| crystal | space group | system | theory | remark | result | observed |
|---|---|---|---|---|---|---|
| bromellite (BeO) | - | - | HSE06@PBE | - | theoretical smallest direct gap 9.522 eV | band gap 10.6 eV (wurtzite) |
| PdPtSiGe | Pmc21, no. 26 | - | PBE | doubtful: it includes the strain energy of another functional's geometry | formation enthalpy -0.51 eV/atom | - |
| ilmenite NaSbO3 | - | (10-11) facet, 9.0 Å slab | PBE+D3(BJ) | - | VBM depth below vacuum 6.25 eV | - |
| B3 AlSb | - | - | PET-OMAD-S+D3(BJ) (machine-learned potential) | - | average volume per atom 28.2 Å³ per atom | volume 28.86 Å³/atom (diffraction) |
| chalcopyrite MgSiAs2 | I-42d | (110) surface, 6.3 Å film | SevenNet-l3i5+D3(BJ) (machine-learned potential) | - | surface energy σ 0.86 J/m2 | - |
| zirconium hafnium oxide ZrHfO4 | I-4m2, no. 119 | (100) facet, 4.0 Å slab | PBE | - | surface energy σ 0.80 J/m2 | - |
| AlScInN3 | P3m1 | neutral Al vacancy, 24-atom cell, from the pure elements | AM05 | doubtful: it includes the strain energy of another functional's geometry | E_form 7.45 eV | - |
| zinc-blende AlP | - | - | PBEsol | - | B0 87 GPa | bulk modulus 95 GPa |
| Mo2S3Te | P3m1 | Se substituting for Te, 1 in 4 | rev-vdW-DF2 | - | substitution energy E_sub -0.98 eV | - |
| galena (PbS) | Fm-3m, no. 225 | neutral S-on-Pb antisite (SPb), 32-atom simulation cell | PBE | doubtful: the moment doesn't fit the electron count, so bands are partly filled on this k-mesh | theoretical occupied-unoccupied gap 0.000 eV | - |
| cadmium zinc oxide CdZnO2 | P-4m2, no. 115 | neutral Zn vacancy (VZn), 32-atom simulation cell | PBE | - | mean outward displacement of first-shell atoms from the defect site 0.404 Å; maximum atomic displacement in the host lattice 0.406 Å | - |
| monoclinic GaAlO3 | - | - | PBE+D3 | doubtful: it includes the strain energy of another functional's geometry | formation enthalpy -2.45 eV/atom | - |